Ca2IrAlO6 [C2/m] was studied in HSEsol, where its net magnetic moment μ equals 0.20 Bohr magnetons per atom.

tetragonal Mn4NO [I4_1md, #109] was studied in HSE (remark: not the ground state), where its net magnetic moment μ equals 2.44 Bohr magnetons per atom.

orthorhombic Fe7Pd [Pmmm, #47] was studied in rVV10, where its net magnetic moment μ equals 2.26 Bohr magnetons per atom.

tetragonal UCuAs2 [P4/nmm, #129] (+1.5% biaxial strain in the (001) plane, other dimensions held) was studied in r²SCAN, where its net magnetic moment μ equals 0.61 Bohr magnetons per atom. As measured, unstrained UCuAs2 (P4/nmm) has a saturation moment per atom of 0.3175 μB (single crystal, magnetisation).

tetragonal Co9ZnGa2 [P4/mmm, #123] was studied in GGA-PBEsol, where its net magnetic moment μ equals 1.04 Bohr magnetons per atom.

Within HSE03, monoclinic Fe3Ni7 [C2/m, #12] (+4.5% biaxial strain in the (001) plane, other dimensions held) is found to have a net magnetic moment μ of 1.57 Bohr magnetons per atom. In the lab, unstrained Fe0.3Ni0.7 (alloy, Fm-3m) shows a saturation moment per atom of 1.26 μB (magnetisation).

cubic Ba2RuFeSe6 [Fm-3m, #225] was studied in LDA, where its net magnetic moment μ equals 0.41 Bohr magnetons per atom.

Within GGA-PBEsol, LiOsI6 [R-3m] (at 1 GPa) (remark: doubtful: the cells may be in different spin or electronic states, so their differences needn't come from the stated change) is found to have a net magnetic moment μ of 0.28 Bohr magnetons per atom.

Within LDA (VWN), tetragonal ScVCu4Ga2 [P4/mmm, #123] (remark: not the ground state) is found to have a net magnetic moment μ of 0.26 Bohr magnetons per atom.

V3Zn [Pm-3m] (on the lattice of V3Ag) was studied in WC, where its net magnetic moment μ equals 0.26 Bohr magnetons per atom.

Within LDA, tetragonal CrMnAs [P4/nmm, #129] (remark: doubtful) is found to have a net magnetic moment μ of 0.52 Bohr magnetons per atom.

Within GGA-PBEsol, tetragonal CrAu4 [I4/m, #87] (remark: doubtful) is found to have a net magnetic moment μ of 0.73 Bohr magnetons per atom.

Within HSE, Ti8Co7Ir [I4/mmm] (at 12 GPa) is found to have a net magnetic moment μ of 0.44 Bohr magnetons per atom.

Within r²SCAN, tetragonal Fe7Co3PdNi3 [P4mm, #99] (remark: doubtful: it relaxed to a cell whose proportions differ from the given one's by over 8%) is found to have a net magnetic moment μ of 2.08 Bohr magnetons per atom.

FePt2Ni [P4/mmm] (+0.5% uniaxial strain along [100]) was studied in GGA-PBEsol, where its net magnetic moment μ equals 1.17 Bohr magnetons per atom.

Within PBE+U, orthorhombic CoNi2V2O8 [Cmce, #64] is found to have a net magnetic moment μ of 0.00 Bohr magnetons per atom.

monoclinic CuFeO2 [C2/m, #12] was studied in MS2, where its net magnetic moment μ equals 0.00 Bohr magnetons per atom. Experiment gives CuFeO2 (delafossite, rhombohedral, R-3m) a saturation moment per atom of 1.25 μB (powder, in a saturating field, 8 K, pulsed-field magnetization).

Within HSE, tetragonal MgCrRh2 [P4/mmm, #123] is found to have a net magnetic moment μ of 0.69 Bohr magnetons per atom.

Within AM05, trigonal Fe5Ge [P-3m1, #164] is found to have a net magnetic moment μ of 1.85 Bohr magnetons per atom.

Within OFR2, tetragonal ScCrO4 [I4_1/amd, #141] (spins alternating (001) planes) is found to have a net magnetic moment μ of 0.00 Bohr magnetons per atom.

Within PBEsol0, cubic Mn3B7O13Br (spins up-up-down) is found to have a net magnetic moment μ of 0.21 Bohr magnetons per atom.

cubic V3Ga [Pm-3n, #223] (on the lattice of Mo3Ga) was studied in r²SCAN, where its net magnetic moment μ equals 0.50 Bohr magnetons per atom.

Within r²SCAN, tetragonal Lu2MnIr4As3 [P-4m2, #115] (remark: not the ground state) is found to have a net magnetic moment μ of 0.36 Bohr magnetons per atom.

tetragonal Ti2Cu3 [P4/nmm, #129] (+2.4% biaxial strain in the (001) plane) was studied in GGA-PBEsol, where its net magnetic moment μ equals 0.06 Bohr magnetons per atom.

Within r²SCAN, Heusler NbCo2Al [Fm-3m] (-0.5% uniaxial strain along [001]) is found to have a net magnetic moment μ of 0.50 Bohr magnetons per atom. When unstrained NbCo2Al (Fm-3m) is measured, the saturation moment per atom is 0.338 μB (at 4.2 or 5 K).

tetragonal RuPt4Ni3 [I4/mmm, #139] was studied in r²SCAN+rVV10, where its net magnetic moment μ equals 0.60 Bohr magnetons per atom.

Within LDA, Fe2AlB2 [Cmmm] (spins 120° spiral) is found to have a net magnetic moment μ of 0.00 Bohr magnetons per atom. Experimentally, Fe2AlB2 (orthorhombic Fe2AlB2 type, Cmmm) has a saturation moment per atom of 0.5 μB (powder, SQUID magnetometry).

Within LDA (VWN), orthorhombic CrRuP [Pnma, #62] is found to have a net magnetic moment μ of 0.00 Bohr magnetons per atom.

Within LDA, tetragonal HfFe4Al8 [I4/mmm, #139] (at 10 GPa) is found to have a net magnetic moment μ of 0.30 Bohr magnetons per atom.

Within HSE, monoclinic MgV2P2O10 [C2/m, #12] (+2% uniaxial strain along [010], other dimensions held) is found to have a net magnetic moment μ of 0.13 Bohr magnetons per atom.

orthorhombic MnFe8Pt2Pd [Amm2, #38] was studied in GGA-PBEsol (remark: not the ground state), where its net magnetic moment μ equals 2.09 Bohr magnetons per atom.

Ru6CoNi3 [P4mm] was studied in SOGGA (remark: doubtful), where its net magnetic moment μ equals 0.10 Bohr magnetons per atom.